We ran HSE06 on a two-dimensional structure of GeBrI (bilayer, parallel stacking, I over Ge) and found that its calculated smallest direct gap is 2.986 eV. When a sheet of InGaSe2 (two layers, parallel, Se over In) is calculated with PBE+D3(BJ), the lattice constant a is 3.894 Å, the mean distance to the nearest neighbour is 2.571 Å, the height between the outermost atoms is 13.27 Å and the spacing of the two layers' centres is 8.149 Å. We ran PET-OMat-S (machine-learned potential) on HfTaZr2Nb2N6 in P3m1 (1 + 1 superlattice) and found that its elastic constant C44 is 167.1 GPa, its Poisson's ratio (Hill average) is 0.325, its longitudinal speed of sound in a polycrystal is 6.439 km/s, its transverse speed of sound in a polycrystal is 3.276 km/s and its elastic Debye temperature is 484.9 K. When RuPtNi2Si2Ge2 in Pm, no. 6 (superlattice period 1 + 1) is calculated with PBEsol, the energy of formation is -0.49 eV per atom. We ran PBE on tetragonal ordered Mg$_{0.5}$Cd$_{0.5}$Te in P-4m2, No. 115 and found that its energy of formation is -0.66 eV per atom. We ran PBEsol on tetragonal ordered CsSn$_{0.5}$Ge$_{0.5}$Br$_{3}$ in P4/mmm, No. 123 (2/2 superlattice) (remark: doubtful: differences from other cells or methods may come from unequal k-meshes, smearings or other settings) and found that its energy of formation is -1.29 eV per atom. We ran PBEsol on Ni2SbAs in P-6m2 and found that its volume is 15.4 Å³ per atom. We ran HSE03 on a two-dimensional structure of Sc$_{2}$SeTe$_{2}$ (remark: doubtful) and found that its electron affinity is 4.52 eV. When a two-dimensional structure of MoTe$_{2}$ (2L, θ = 180°, Te atop Mo) is calculated with LDA, the electron affinity is 4.10 eV. We ran PBEsol on orthorhombic ordered RhSi$_{0.5}$Ge$_{0.5}$ in Pmc2$_{1}$, No. 26 (1/1 superlattice) and found that its energy of formation is -0.72 eV per atom. When trigonal ordered Zr$_{0.5}$Ti$_{0.5}$Se$_{2}$ in P-3m1, No. 164 (2/2 superlattice) is calculated with PBE+D3(BJ), the density of states within about 0.4 eV of the Fermi level is 0.274 states/eV per atom. We ran r²SCAN+rVV10 on Ni2SeS in P-6m2 (1 + 1 superlattice) and found that its calculated band gap is 0.00 eV. We ran HSE06 on a sheet of BiSbSe2Te (two layers, parallel, Se over Te) (remark: doubtful: the result may have an error that comes from the set-up or the analysis) and found that its ionization potential is 5.87 eV. In experiments on SnNiCu2 (alloy, Fm-3m), the formation enthalpy is -56.39 kJ/mol (298 K, tin solution drop calorimetry). When orthorhombic SnNiCu$_{2}$ in Cmcm, No. 63 is calculated with LDA, the energy of formation is -0.01 eV per atom. When Cd4SSe2Te in Pmmm is calculated with PBEsol, the volume is 22.9 Å³ per atom. When tetragonal BiLi$_{4}$Ag$_{2}$Sb in P4/mmm, No. 123 (1/1 superlattice) is calculated with AM05 (remark: doubtful: the cells may differ in a second way, such as a distortion that only some of them made, so their differences needn't come from the stated change), the density of states within about 0.4 eV of the Fermi level is 0.171 states/eV per atom.